{"compound": "CdCu₂SiO₄", "space_group": "P-3m1, no. 164", "method": "PBE", "spin polarisation near the Fermi level [%]": -38.26, "largest spin moment on one atom [μB]": 0.154}
{"compound": "ZrRuSr₂O₆", "space_group": "P4/mmm, no. 123", "system": "pressurized to 8 GPa", "method": "r2SCAN", "remark": "doubtful", "spin polarisation near the Fermi level [%]": -89.78, "largest spin moment on one atom [μB]": 1.467}
{"compound": "MoZrTaS6", "system": "sheet, on the lattice of MoZrTaSe6", "method": "PBE", "remark": "doubtful", "spin polarisation near the Fermi level [%]": 13.00}
{"compound": "VSSe", "space_group": "P3m1, no. 156", "method": "r2SCAN+rVV10", "spin polarisation near the Fermi level [%]": 24.36}
{"compound": "La2RuBiO6", "space_group": "Fm-3m", "method": "LDA", "remark": "doubtful", "spin polarisation near the Fermi level [%]": -30.87}
{"compound": "Ti₂TaBa₃O₉", "space_group": "P4/mmm, no. 123", "system": "-1.5% [100] uniaxial strain", "method": "PBE", "remark": "doubtful", "spin polarisation near the Fermi level [%]": 15.69}
{"compound": "LiDy4ReCd2", "space_group": "R-3m", "method": "PBEsol", "spin polarisation near the Fermi level [%]": -75.33, "largest spin moment on one atom [μB]": 4.762}
{"compound": "GaMn₃", "space_group": "Pm-3n, no. 223", "experiment": "GaMn3 (I4/mmm): ordered moment = 2 μB (powder, for Mn, neutron diffraction)", "method": "PBEsol", "remark": "not the ground state", "spin polarisation near the Fermi level [%]": 30.64, "largest spin moment on one atom [μB]": 0.352}
{"compound": "W4VN5", "space_group": "I4/m", "system": "at 4.5 GPa", "method": "PBE", "spin polarisation near the Fermi level [%]": 55.27}
{"compound": "Mn2Co2N", "space_group": "Cmmm", "system": "+0.5% uniaxial strain along [100]", "method": "PBE", "remark": "doubtful", "spin polarisation near the Fermi level [%]": 27.83}
{"compound": "CoMnTl₂Br₆", "space_group": "P-3m1, no. 164", "system": "under biaxial strain of +2.25% in the (0001) plane, other dimensions fixed", "method": "PBE", "remark": "doubtful", "spin polarisation near the Fermi level [%]": -68.52}
{"compound": "Ba2RuSnO6", "space_group": "P4/mmm", "method": "revTPSS", "remark": "not the ground state; doubtful", "spin polarisation near the Fermi level [%]": -62.46}
{"compound": "GaAlMn₆C₂", "space_group": "Fm-3m, no. 225", "system": "+1.6% axial strain along [111] at fixed cross-section", "method": "PBE", "spin polarisation near the Fermi level [%]": -38.92, "largest spin moment on one atom [μB]": 1.378, "energy relative to the unstrained cell [meV/atom]": 2.839, "uniaxial stress, positive in tension [GPa]": 5.224}
{"compound": "Ca2TiVO6", "space_group": "P4/mmm", "system": "at 4.5 GPa", "method": "r2SCAN", "spin polarisation near the Fermi level [%]": 98.49}
{"compound": "MnNiP", "space_group": "P-62m", "system": "-1.5% biaxial strain in the (0001) plane", "method": "LDA", "spin polarisation near the Fermi level [%]": -23.79, "largest spin moment on one atom [μB]": 1.863, "energy relative to the unstrained cell [meV/atom]": 5.011}
{"compound": "Li2FeO3", "space_group": "C2/m", "system": "+2% biaxial strain in the (001) plane, other dimensions held", "method": "PBEsol", "remark": "doubtful: the average over energy may be far from the value at the Fermi level itself, and can even change the other way", "spin polarisation near the Fermi level [%]": -99.31}
{"compound": "IrSrBa₂O₆", "space_group": "Fm-3m, no. 225", "system": "-3% [001] uniaxial strain", "method": "PBEsol", "remark": "not the ground state", "spin polarisation near the Fermi level [%]": 25.41, "uniaxial stress, positive in tension [GPa]": -8.490}
{"compound": "Sr2NiWO6", "space_group": "P4/mbm", "experiment": "Sr2NiWO6 (I4/m): ordered moment = 1.9 μB (for Ni, give or take 0.2, at 1.5 K, by neutron diffraction, on a powder)", "method": "SCAN", "spin polarisation near the Fermi level [%]": 56.27, "largest spin moment on one atom [μB]": 1.480}
{"compound": "Ta2Cr3NbC6", "space_group": "Pmmm", "system": "+1.5% uniaxial strain along [010], other dimensions held", "method": "PBEsol", "spin polarisation near the Fermi level [%]": 39.77, "largest spin moment on one atom [μB]": 1.954, "energy relative to the unstrained cell [meV/atom]": 3.985, "uniaxial stress, positive in tension [GPa]": 8.770}
{"compound": "VTe₂", "system": "two-dimensional crystal", "method": "PBEsol", "spin polarisation near the Fermi level [%]": -23.98}
{"compound": "CaNdV2O5", "space_group": "P4/mmm", "method": "r2SCAN+rVV10", "spin polarisation near the Fermi level [%]": 83.98, "largest spin moment on one atom [μB]": 2.820}
{"compound": "NiPS₃", "space_group": "C2/m, no. 12", "system": "+3.6% axial strain along [010] at fixed cross-section", "experiment": "unstrained NiPS3 (monoclinic layered honeycomb, C2/m): ordered moment = 1.05 μB (for Ni, quoted from earlier experiment)", "method": "PBE+D3(BJ)", "remark": "not the ground state", "spin polarisation near the Fermi level [%]": -1.86, "largest spin moment on one atom [μB]": 1.205, "energy relative to the unstrained cell [meV/atom]": 9.382, "uniaxial stress, positive in tension [GPa]": 4.708}
{"compound": "SnVSe₄", "system": "two-dimensional crystal", "method": "r2SCAN", "remark": "doubtful", "spin polarisation near the Fermi level [%]": 64.59, "largest spin moment on one atom [μB]": 1.265}
{"compound": "NbTiCrN₃", "space_group": "P3m1, no. 156", "system": "-2% equibiaxial strain in (0001)", "method": "PBE", "spin polarisation near the Fermi level [%]": -2.76, "largest spin moment on one atom [μB]": 2.342, "mean in-plane stress, positive in tension [GPa]": -10.04}
{"compound": "ZrTiCu2", "space_group": "P4mm", "system": "+1% biaxial strain in the (001) plane, other dimensions held", "method": "PBEsol", "spin polarisation near the Fermi level [%]": -0.06, "energy relative to the unstrained cell [meV/atom]": 2.085, "mean in-plane stress, positive in tension [GPa]": 2.531}
{"compound": "Co₉Rh₂Ir", "space_group": "P-62m, no. 189", "system": "+2.25% equibiaxial strain in (0001)", "method": "PBE", "spin polarisation near the Fermi level [%]": -36.69, "largest spin moment on one atom [μB]": 1.790, "energy relative to the unstrained cell [meV/atom]": 15.91, "mean in-plane stress, positive in tension [GPa]": 9.213}
{"compound": "L12 Co₃Ti", "space_group": "Pm-3m, no. 221", "system": "-1% equibiaxial strain in (110)", "method": "PBEsol", "remark": "doubtful", "spin polarisation near the Fermi level [%]": -14.18, "energy relative to the unstrained cell [meV/atom]": -3.642}
{"compound": "L12 NiFe₃", "method": "PBEsol", "remark": "doubtful", "spin polarisation near the Fermi level [%]": 15.77, "largest spin moment on one atom [μB]": 1.819}
{"compound": "Co₆MoNb", "space_group": "P-6m2, no. 187", "system": "-2.25% [0001] uniaxial strain", "method": "PBE", "spin polarisation near the Fermi level [%]": 7.10, "energy relative to the unstrained cell [meV/atom]": 7.836, "uniaxial stress, positive in tension [GPa]": -8.552}
{"compound": "Mn₃Ba₂As₂O₂", "space_group": "I4/mmm, no. 139", "system": "with the lattice vectors of Ba₂Zn₃As₂O₂", "method": "PBE", "spin polarisation near the Fermi level [%]": 1.82, "largest spin moment on one atom [μB]": 3.809}
{"compound": "La2RuVO6", "space_group": "P4/mmm", "method": "WC", "spin polarisation near the Fermi level [%]": 64.61}
{"compound": "TiVO4", "space_group": "Cmmm", "system": "+1% biaxial strain in the (001) plane", "method": "LDA", "spin polarisation near the Fermi level [%]": 93.05, "largest spin moment on one atom [μB]": 0.875}